| Crystal | Symmetry | System | Functional | Calculated energy gap [eV] | expt. |
|---|---|---|---|---|---|
| MoRu(11-20) surface | P-6m2 | film 8.3 angstroms in thickness | PBE | 0.00 | bulk Mo0.5Ru0.5 (alloy): band gap 0 eV (a metal, no gap) |
| BaSrO2 | R-3m | - | HSE06@PBE | 4.20 | - |
| Ga<sub>2</sub>Al<sub>2</sub>PAs<sub>3</sub> | Amm2 | - | PBEsol | 1.01 | - |
| Cd<sub>2</sub>TeSe | P-4m2 | - | HSE06@PBE | 1.23 | - |
| Sc<sub>6</sub>GaTe<sub>2</sub> | P-62m | - | PBEsol | 0.00 | - |
| gamma-In2S3 | P-3m1 | sheet, 3 layers | PBE+D3(BJ) | 0.69 | In2S3 (γ, P-3m1): optical gap 1.44 eV (300 K, Sb-doped, absorption) |
| Y<sub>2</sub>SSe<sub>2</sub>(11-20) surface | P-6m2 | film 6.6 angstroms in thickness | HSE06@PBE | 1.36 | - |
| wurtzite silicon carbide | - | - | PBE+D3(BJ) | 2.30 | band gap 3.2 eV (2H) |
| Ba<sub>2</sub>S<sub>3</sub> | I4<sub>1</sub>md | - | PBEsol+D3(BJ) | 1.26 | - |
| Ti<sub>2</sub>IrNiGe<sub>2</sub> | Pmn2<sub>1</sub> | - | PBE | 0.00 | - |
| 6H-zinc sulfide(10-10) surface | - | film 4.4 angstroms in thickness | HSE06@PBE | 1.75 | bulk ZnS (6H, P63mc): band gap 3.84 eV |
| HfTi<sub>3</sub>N<sub>2</sub>(010) surface | Amm2 | film 10.4 angstroms in thickness | r²SCAN | 0.00 | - |
| SrCaTi<sub>2</sub>O<sub>6</sub>(100) surface | I-42m | film 10.9 angstroms in thickness | HSE06 | 4.10 | - |
| Zn<sub>2</sub>SeTe(100) surface | Pmn2<sub>1</sub> | film 8.3 angstroms in thickness | LDA | 1.98 | bulk ZnSe0.5Te0.5 (alloy, F-43m): band gap 2.12 eV |
| InGaAlAs<sub>3</sub>(010) surface | Imm2 | film 6.2 angstroms in thickness | LDA | 0.31 | - |
| ZnAs (zinc monoarsenide) | Pbca | (001) facet, film 3.8 angstroms in thickness | HSE06@PBE | 1.60 | bulk ZnAs (Pbca): band gap 0.9 eV (diffuse reflectance) |